Simulation summary

Task: estimate the r²SCAN result for α-PbO2-type GeO$_2$.
Answer: volume 9.1 Å³/atom
Measurements on GeO2 (P42/mnm) find a volume of 9.23 Å³/atom (diffraction).

Task: estimate the HSE result for ordered In$_{0.75}$Al$_{0.25}$P in No. 215.
Answer: volume 24.3 Å³/atom

Q: What does r²SCAN give for Rh$_2$Y$_3$Si$_3$ in No. 63?
A: The volume is 19.1 Å³/atom.

Q: What does r2SCAN+rVV10 give for Bi$_3$Sr$_5$N in No. 140?
A: The volume is 33.4 Å³/atom.

Q: What does r2SCAN+rVV10 give for Mg2ZrSn in P4/nmm?
A: The volume is 21.9 Å³/atom.

Task: estimate the r²SCAN result for AlGaMn in No. 129.
Answer: volume 14.9 Å³/atom

Q: What does r²SCAN give for Ga$_3$Mg$_5$K in No. 63?
A: The volume is 24.9 Å³/atom.

Task: estimate the r²SCAN result for Y$_2$LaGe$_4$ in No. 71.
Answer: volume 23.2 Å³/atom

Task: estimate the r2SCAN+U result for Cr$_2$MnO$_8$ in No. 147.
Answer: volume 13.5 Å³/atom

Q: What does r²SCAN give for TmTa2B6 in P6/mmm?
A: The volume is 9.7 Å³/atom.

Task: estimate the r²SCAN result for TiYSbO$_6$ in No. 149.
Answer: volume 12.5 Å³/atom

Q: What does r2SCAN+rVV10 give for Sn$_2$CuCoSc$_2$ in No. 26?
A: The volume is 18.6 Å³/atom.

Q: What does r2SCAN+rVV10 give for KBO$_2$ in No. 167?
A: The volume is 13.7 Å³/atom.
Measurements on it find a volume of 14.37 Å³/atom (diffraction).

Task: estimate the r2SCANh result for dolomite-type CaSnB$_2$O$_6$.
Answer: volume 10.9 Å³/atom
Experimentally, it has a volume of 10.96 Å³/atom (diffraction).

Task: estimate the r2SCAN+rVV10 result for InBaAs in No. 129.
Answer: volume 34.5 Å³/atom

Q: What does r²SCAN give for orthorhombic perovskite GaTbO$_3$?
A: The volume is 11.0 Å³/atom.

Q: What does r²SCAN give for Pu$_4$C$_2$Cl$_5$ in No. 71?
A: The volume is 22.5 Å³/atom.

Q: What does r²SCAN give for SnHgCu$_2$Te$_3$S in No. 8?
A: The volume is 27.9 Å³/atom.

Task: estimate the r2SCAN+rVV10 result for Pd$_3$MgAs in No. 12.
Answer: volume 15.4 Å³/atom

Task: estimate the r2SCANh result for CrLaSbO$_6$ in No. 9.
Answer: volume 13.2 Å³/atom

Q: What does r2SCAN+U+rVV10 give for TiHg$_3$S$_2$F$_6$ in No. 164?
A: The volume is 18.4 Å³/atom.

Q: What does r2SCAN+rVV10 give for ScGeTe3 in P21/m?
A: The volume is 29.7 Å³/atom.

Q: What does r²SCAN give for Cu$_2$BaO$_2$ in No. 141?
A: The volume is 16.5 Å³/atom.
When it is measured, the volume is 16.48 Å³/atom (diffraction).

Q: What does HSE give for Zn$_2$Ag$_2$Ca$_3$P$_4$ in No. 164?
A: The volume is 20.5 Å³/atom.